Calculated properties

formula; space group; system; measured; functional; remark; result
Y3Ir2Ga2Sb2; C2/m; -; -; PBE; -; electronic density of states near the Fermi level (within about 0.2 eV) 0.444 states/eV per atom
Pb2HfSnO6; P4/mmm; under 10 GPa pressure; -; PBE; -; computed band gap 2.5 eV
CsBiF4; R-3m; -; -; LDA; -; volume per atom 19 Å³ per atom
Ni2TlS2; I4/mmm; -; band gap 0 eV (a metal, no gap); rev-vdW-DF2; -; computed band gap 0.0 eV
HfSiC2; R3m; -; -; HSE06@PBE; -; computed band gap 2.1 eV
hexagonal NiTe; -; -; -; LAK; -; "electronic density of states near the Fermi level (within about 0.2 eV) 0.645 states/eV per atom; avg. Fermi velocity vF 4.667 10⁵ m/s"
β-cristobalite SiO2; Fd-3m; -; formation enthalpy -906 kJ/mol (β cristobalite, 298 K); LDA; -; formation energy -3.0 eV per atom
W4MoC5; Cm; -; -; LDA; -; electronic density of states near the Fermi level (within about 0.2 eV) 0.167 states/eV per atom
LaYNb2O8; P2; +1.5% equibiaxial strain in (100), other strain components zero; -; r2SCAN; -; "hole eff. mass (directional harmonic avg.) 2.001 m_0; total energy per atom referenced to zero strain 5.349 meV atom⁻¹; average in-plane stress (σxx + σyy)/2 (tensile > 0) 4.679 GPa"
Sr2H2ClBr; P4mm; +6.75% shear strain between [110] and [001]; -; AM05; -; "total energy per atom referenced to zero strain 6.965 meV atom⁻¹; shear stress component 1.625 GPa"
SnGeS2; Pmc21; on the lattice of PbGeS2; -; rev-vdW-DF2; -; computed band gap 1.1 eV
CdAl2SnO6; P-3m1; -0.75% biaxial strain in the (0001) plane; -; r²SCAN+D3(BJ); without LO-TO splitting; highest Γ-point phonon frequency 939 cm-1
MgBeZn2S4; R3m; -2.4% uniaxial strain parallel to [1-100]; -; PET-MAD-S 1.6 (machine-learned potential); -; "total energy per atom referenced to zero strain 3.174 meV atom⁻¹; stress along the uniaxial loading direction (positive for tension) -2.151 GPa"
BaCaZr2O6; Imm2; -; -; PBEsol; -; formation energy -3.4 eV per atom
In4NPAs2; R3m; -1.5% uniaxial strain parallel to [0001]; -; MACE-MPA-0 (machine-learned potential); -; "total energy per atom referenced to zero strain 1.703 meV atom⁻¹; stress along the uniaxial loading direction (positive for tension) -1.441 GPa"
GeSiO4; P21/c; -1% uniaxial strain parallel to [100]; -; rigid-ion Morse (force field); -; "total energy per atom referenced to zero strain 1.017 meV atom⁻¹; stress along the uniaxial loading direction (positive for tension) -3.799 GPa"